Calculated properties

At the DFT-r2SCAN level, α-PbO2 [Pbcn, #60] (under uniaxial strain of -0.5% in the [100] direction) shows a volume of 14 Å3/atom. In experiments on unstrained PbO2 (Pbcn), the volume is 13.49 Å³/atom (diffraction).
According to DFT-PBEsol, NiPtAu2 [P2/m, #10] has a volume of 15 Å3/atom.
According to DD-PBE0, BaSrMgMoO6 [F-43m, #216] has a calculated electronic band gap of 4.0 eV.
At the HSE12 level, Y2SSe2 [Immm] shows a calculated electronic band gap of 2.2 eV.
According to HSE03+SOC, Sc2ZrN2 [R-3m, #166] has an average DOS within approximately ±0.2 eV of the Fermi level of 0.420 states/eV per atom.
According to LDA+U, CuSiO3 [Pmma] (+1.5% uniaxial strain along [010]) (remark: not the ground state) has a largest local magnetic moment (spin contribution) of 0.699 μB.
According to PET-OMat-S (machine-learned potential), InAl3As3Bi [P3m1, #156] has a lowest ω_opt(Γ) (< 0 if imaginary) of 33.62 1/cm, a direction-averaged lattice contribution to the thermal conductivity at 300 K of 9.704 W m-1 K-1, a 300 K lattice thermal conductivity (LTC) transverse to the c axis of 11.68 W m-1 K-1, a κ_ph ∥ c at 300 K of 5.744 W m-1 K-1 and a lattice thermal conductivity (κ_xx + κ_yy + κ_zz)/3 at 300 K with one isotope per element of 9.706 W m-1 K-1.
At the HSE06+D3(BJ) level, SiS [Cmc2_1, #36] shows a volume of 21 Å3/atom.
According to DFT-HSE06, Al5P2AsN2 [I-4m2, #119] (at 6 GPa) has a calculated electronic band gap of 1.8 eV.
At the TASK level, Al3PSb2 [Imm2] (+1.5% biaxial strain in the (001) plane) shows a calculated electronic band gap of 1.7 eV.
According to r2SCAN+D3(BJ), AgCuGa2O4 [P-6m2, #187] has a volume of 11 Å3/atom.
At the DFT-HSE06 level, ordered Hg0.75Mg0.25Se [R3m, #160] (remark: doubtful: it includes the strain energy of another functional's geometry) shows a formation energy per atom of -0.6 eV per atom.
According to MACE-MPA-0 (machine-learned potential), TiTa2NbC2 [Pm, #6] has a volume of 14 Å3/atom.
According to DFT-r2SCAN, ZnNiGaAl [P4mm, #99] has a volume of 13 Å3/atom.
At the DFT-r2SCAN level, TiPd7 [Fm-3m, #225] (under biaxial strain of +1.5% in the (001) plane) shows a calculated electronic band gap of 0.0 eV.
At the DFT-r2SCAN level, ordered In0.25Ga0.25Al0.5Sb [Pmm2, #25] shows a crystal density of 4.919 g cm⁻³, a mean nearest-neighbour distance of 2.684 Å, an a-axis lattice constant of 4.425 Å, a cell length b of 8.867 Å, a c lattice constant of 6.242 Å and an average nearest-neighbor distance at the 4-coordinate Sb site of 2.711 Å.